Simulation summary

crystal & space group & case & measured & functional & remark & result \\
\hline
CrSeTe & P3m1 & neutral Se-on-Te antisite, 27-atom cell, from the pure elements & - & LDA & doubtful: it includes the strain energy of another functional's geometry & defect formation energy -0.3 eV \\
VFeBi & F-43m & - & - & r2SCAN & - & highest Gamma-point phonon wavenumber of the calculated cell 310.7 1/cm \\
Cl$_{6}$Cs$_{2}$W & - & thin (110)-oriented layer, ≈7 Å thick, Cl → F substitution at the outermost Cl sites & - & PBEsol & - & work function φ 3.3 eV \\
theta-Al$_{2}$O$_{3}$ & - & point defect v$_{Al}^{×}$ (6-fold site), 30-atom supercell, Al-rich conditions & - & PET-OMat-S (machine-learned potential) & - & defect formation energy 12.3 eV \\
GeSiTi (110) surface & F222, #22 & thickness t = 4.2 Å & - & PBE & - & electronic density of states near the Fermi level (within about 0.2 eV) 0.471 states/eV per atom \\
AgBrCl$_{5}$InRb$_{2}$ & I4mm, #107 & - & - & PBEsol & - & formation energy per atom -1.4 eV/atom \\
anti-Ruddlesden-Popper Sr4Sb2O & I4/mmm & - & - & MACE-MPA-0 (machine-learned potential) & - & atomic volume 31 Å3/atom \\
SSeW & P$\bar{6}$m2, #187 & point defect Se$_{S}^{×}$, 24-atom simulation cell & SSeW (P3m1): optical gap 1.84 eV (film, 1 layer, photoluminescence band centre) & LDA & - & calculated largest energy gap near the Fermi level 0.879 eV; calculated electronic gap between occupied and empty levels 0.879 eV \\
CuIn$_{2}$IrSn$_{2}$ (11$\bar{2}$0) surface & R$\bar{3}$m, #166 & thickness t = 4.5 Å & - & MACE-MPA-0 (machine-learned potential) & - & specific surface energy 0.6 J/m² \\
AlInN$_{2}$ & R3m, #160 & - & - & r2SCAN & doubtful & static ε$_{r}$ 10 \\
GeSi$_{9}$Sn$_{2}$ & Fmm2, #42 & - & - & r2SCAN & - & empirically estimated Vickers hardness 6.520 GPa; longitudinal sound speed in the polycrystalline material 6.348 km/s; polycrystalline shear wave velocity 3.626 km/s; Θ$_{D}$ (elastic) 417.5 K \\
zircon-type O$_{4}$PSc (110) surface & I4$_{1}$/amd, #141 & thickness t = 9.3 Å & - & r2SCAN+rVV10 & - & calculated lowest direct bandgap 4.857 eV \\
C$_{4}$Mg$_{3}$Ru & Immm, #71 & - & - & PW91 & doubtful: it includes the strain energy of another functional's geometry & formation energy per atom 0.1 eV/atom \\
PbSn (100) surface & Pmma, #51 & thickness t = 11.8 Å & - & PBE+SOC & - & calculated bandgap energy 0.0 eV \\
GeSb$_{2}$Se$_{2}$Te$_{2}$ (10$\bar{1}$1) surface & R$\bar{3}$m, #166 & thickness t = 7.1 Å & - & r2SCAN & - & work function φ 4.6 eV \\
NbO$_{5}$Ta & P2/m, #10 & point defect P$_{O}$ (next to 2 Nb), 1 out of 20 & - & r2SCAN & doubtful: it includes the strain energy of another functional's geometry & substitution energy E$_{sub}$ 7.0 eV \\